Q: What does PET-OMat-S (machine-learned potential) give for Nb2MoW in Ama2?
A: The cell volume per atom is 17 Å³ per atom.

Q: What does rVV10 give for hexagonal MoWSe$_{4}$ in P$\bar{6}$m2, hexagonal?
A: The cell volume per atom is 21 Å³ per atom.

Task: estimate the GFN1-xTB (tight binding) result for tetragonal Ga$_{2}$AlPAs$_{2}$ in I$\bar{4}$m2, tetragonal (at 2 GPa).
Answer: cell volume per atom 22 Å³ per atom

Task: estimate the SevenNet-0 (machine-learned potential) result for orthorhombic CaPtGe in Imm2, orthorhombic.
Answer: cell volume per atom 20 Å³ per atom
Experimentally, CaPtGe (Pnma) has a volume of 19.59 Å³/atom (diffraction).

Q: What does TM give for tetragonal B$_{4}$P$_{2}$AsSb in P$\bar{4}$m2, tetragonal?
A: The cell volume per atom is 13 Å³ per atom.

Q: What does HSE give for tetragonal K$_{2}$ZrBr$_{5}$I in I4mm, tetragonal?
A: The cell volume per atom is 38 Å³ per atom.

Q: What does GGA-PBEsol give for trigonal Al$_{6}$As$_{5}$Sb in P3m1, trigonal?
A: The cell volume per atom is 24 Å³ per atom.

Task: estimate the GGA-PBEsol result for triclinic MgGa$_{2}$S$_{3}$Se in P1, triclinic.
Answer: cell volume per atom 23 Å³ per atom

Q: What does PET-MAD-S 1.6+D3(BJ) (machine-learned potential) give for Mg3ZnO4 in R-3m (-1.6% uniaxial strain along [1-100])?
A: The cell volume per atom is 9 Å³ per atom.

Task: estimate the PET-OMat-S (machine-learned potential) result for monoclinic La$_{4}$PAsSb$_{2}$ in P2/m, monoclinic (+0.5% uniaxial strain along [001]).
Answer: cell volume per atom 32 Å³ per atom

Q: What does r2SCAN+rVV10 give for Rb2MoCl4Br2 in I4/mmm?
A: The cell volume per atom is 29 Å³ per atom.

Task: estimate the r2SCAN+rVV10 result for monoclinic CuAg$_{3}$In$_{2}$ in P2/m, monoclinic.
Answer: cell volume per atom 18 Å³ per atom

Task: estimate the r²SCAN result for orthorhombic CsKPdCl$_{4}$ in Pmmm, orthorhombic.
Answer: cell volume per atom 33 Å³ per atom

Task: estimate the MS0 result for trigonal In$_{2}$Ga$_{5}$AlN$_{8}$ in P3m1, trigonal.
Answer: cell volume per atom 12 Å³ per atom

Task: estimate the r²SCAN result for zinc-blende cadmium(II) selenide in F$\bar{4}$3m, cubic (+3% uniaxial strain along [111]).
Answer: cell volume per atom 29 Å³ per atom
In experiments on unstrained CdSe (P63mc), the volume is 28.05 Å³/atom (diffraction).

Task: estimate the r2SCAN+D3(BJ)-ATM result for orthorhombic CaAg$_{2}$ in Imma, orthorhombic (+1.5% biaxial strain in the (010) plane).
Answer: cell volume per atom 23 Å³ per atom
Measurements on unstrained CaAg2 (Imma) find a volume of 23.05 Å³/atom (diffraction).

Task: estimate the HSE result for tetragonal TiRuNi$_{2}$ in P4/mmm, tetragonal.
Answer: cell volume per atom 12 Å³ per atom

Task: estimate the HISS result for ZnLuGaSe2STe in P1.
Answer: cell volume per atom 28 Å³ per atom

Task: estimate the SevenNet-0+D3(BJ) (machine-learned potential) result for monoclinic MgCdZn$_{2}$Te$_{2}$S$_{2}$ in Cm, monoclinic.
Answer: cell volume per atom 26 Å³ per atom

Task: estimate the HSE result for tetragonal LuIn in P4/mmm, tetragonal.
Answer: cell volume per atom 25 Å³ per atom

Q: What does rev-vdW-DF2 give for rhombohedral tellurium disulfide (TeS$_{2}$) in R$\bar{3}$m, rhombohedral?
A: The cell volume per atom is 25 Å³ per atom.

Task: estimate the mBEEF result for orthorhombic VWRhNi in Pmmm, orthorhombic.
Answer: cell volume per atom 13 Å³ per atom

Task: estimate the PET-OMat-S+D3(BJ) (machine-learned potential) result for monoclinic ScInGa$_{2}$N$_{4}$ in C2/m, monoclinic.
Answer: cell volume per atom 11 Å³ per atom

Task: estimate the GGA-PBEsol result for monoclinic K$_{3}$LaTb$_{2}$S$_{6}$ in C2/m, monoclinic.
Answer: cell volume per atom 26 Å³ per atom